- PdS$_2$Cl$_2$ in C2/m: rev-vdW-DF2 (remark: doubtful) highest Gamma-point phonon wavenumber of the calculated cell 439.0 1/cm
- Mg$_2$Cd$_2$SSe$_3$ in P3m1: r²SCAN direction-averaged hole mass m$_h$ (harmonic mean) 0.472 m₀
- ZnAl2SeS3 in Cm: LDA enthalpy of formation -1.07 eV per atom
- LuH$_2$I in R$\bar{3}$m: rVV10 direction-averaged hole mass m$_h$ (harmonic mean) 0.423 m₀, Hill shear modulus 22.08 GPa, Hill-averaged Young's modulus 56.08 GPa, c$_{11}$ 121.2 GPa, c$_{12}$ 34.10 GPa
- Ni$_3$ZnC in Pm$\bar{3}$m, +0.8% biaxial strain parallel to (001): PBEsol+DMFT largest paramagnetic-state d-shell local moment at long times 0.096 μ_B, largest instantaneous d-shell moment m$_{inst}$ 1.023 μ_B, mass enhancement factor 1.328
- InBAl$_6$N$_8$ in P3m1: GGA-PBEsol enthalpy of formation -1.08 eV per atom
- LaLuS$_3$ in Cmcm: GGA-PBEsol (remark: doubtful) static k value 18.8
- Ag$_2$CO$_3$ in P2$_1$/m, at a pressure of 4 GPa: r²SCAN volume 11.7 Å3/atom; vs experimental value: Ag2CO3 (P21/m) at ambient pressure: volume = 12.57 Å³/atom (diffraction)
- L12 Fe$_3$Ge, +0.8% biaxial strain parallel to (001): LDA+SOC D(E) averaged from about 0.2 eV below to about 0.2 eV above E$_F$ 0.952 states/eV per atom, highest spin magnetic moment among all atomic sites 2.147 μ_B, largest single-atom μ$_{orb}$ (magnitude) 0.066 μ_B; vs experimental value: unstrained Fe3Ge (Pm-3m): ordered moment = 2.2 μB (for Fe, by magnetisation measurements)
- brownmillerite Ca$_2$Al$_2$O$_5$: SevenNet-l3i5 (machine-learned potential) volume 11.6 Å3/atom
- ZrFeNiSi2 in I-4m2: LDA (remark: doubtful: it includes the strain energy of another functional's geometry) enthalpy of formation -0.83 eV per atom
- Bi$_{3}$Zn$_{4}$Cs in P4/mmm, No. 123: PET-MAD-S 1.6 (machine-learned potential) (remark: without LO-TO splitting) highest optical phonon frequency at Γ 155 1/cm
- CdHgSeS in Cc: HISS conduction-band effective mass 0.11 m₀
- Y6InSnC2 in Fm-3m: WC volume 22.8 Å3/atom
- Ag$_2$CuAl$_3$ in Pm: PET-OMat-S (machine-learned potential) K$_0$ 94 GPa
- Ti$_2$HfCN$_2$ in Imm2, in the Ti$_2$NbCN$_2$ lattice: AM05 D(E) averaged from about 0.2 eV below to about 0.2 eV above E$_F$ 0.352 states/eV per atom
- SrPbTi$_2$SnO$_8$ in Cm, in the SrCaTi$_2$SnO$_8$ lattice: GGA-PBEsol theoretical minimum direct energy gap 1.980 eV
- Mg$_5$STe$_4$ in R3m: GGA-PBEsol enthalpy of formation -0.91 eV per atom
- Ba$_4$SiGeO$_8$ in Pmn2$_1$, at a pressure of 8 GPa: HSE06 volume 15.1 Å3/atom
- ε-InSe in P$\bar{6}$m2, uniaxially strained by +0.5% along [11$\bar{2}$0]: HSE06+D3 volume 30.1 Å3/atom
- Be$_5$STe$_4$ in R3m, -1% biaxial strain parallel to (10$\bar{1}$0): r²SCAN elastic strain energy 1.889 meV atom⁻¹, average in-plane stress (tensile positive) -1.468 GPa
- Tl4SiGe3P4 in Cm, on the lattice of Al4SiGe3P4: r²SCAN theoretical minimum direct energy gap 0.362 eV
- 4H-SiC in P6$_3$mc, -0.5% biaxial strain parallel to (10$\bar{1}$0): r²SCAN lattice constant c 10.02 Å, crystallographic density D$_x$ 3.252 g/cm^3, mean nearest-neighbor separation 1.878 Å, smallest first-neighbour distance of carbon 1.877 Å, maximum first-shell bond length around carbon 1.886 Å, ε$_⊥$ (normal to the (10$\bar{1}$0) plane) 0.150 %; vs experimental value: unstrained SiC (4-layer polytype, P63mc): density = 3.2 g/cm³ (ceramic, sintered, mixed 4H/6H, powder with 1.69 wt% O); unstrained SiC (4H, P63mc): a = 3.081, c = 10.085 Å
- Sr$_3$GeN$_3$ in R$\bar{3}$: optB88-vdW direction-averaged hole mass m$_h$ (harmonic mean) 1.025 m₀
- SrPbSe2 in P4/mmm: PET-OMAD-S (machine-learned potential) volume 29.1 Å3/atom
- CsRbLi2I4 in Imm2: vdW-DF enthalpy of formation -1.90 eV per atom
- LuCuSnS$_3$ in P2$_1$/m: r²SCAN theoretical electronic band gap 1.44 eV
- Ni3AgN in Pm-3m, (001) in-plane biaxial strain of -1.5%: r²SCAN+rVV10 net spin moment 0.23 μB/atom
- Ba$_3$SrTa$_2$O$_9$ in P$\bar{3}$m1: r²SCAN (remark: without LO-TO splitting) highest optical phonon frequency at Γ 838 1/cm
- LuCN$_2$F in Cmcm: HSE06 theoretical electronic band gap 4.25 eV
- Ti$_2$CN$_4$ in P$\bar{3}$m1: optB88-vdW volume 10.7 Å3/atom
- SiH3Br in Cmc21, at 2 GPa: MACE-MPA-0+D3(BJ) (machine-learned potential) (remark: without LO-TO splitting) highest optical phonon frequency at Γ 2208 1/cm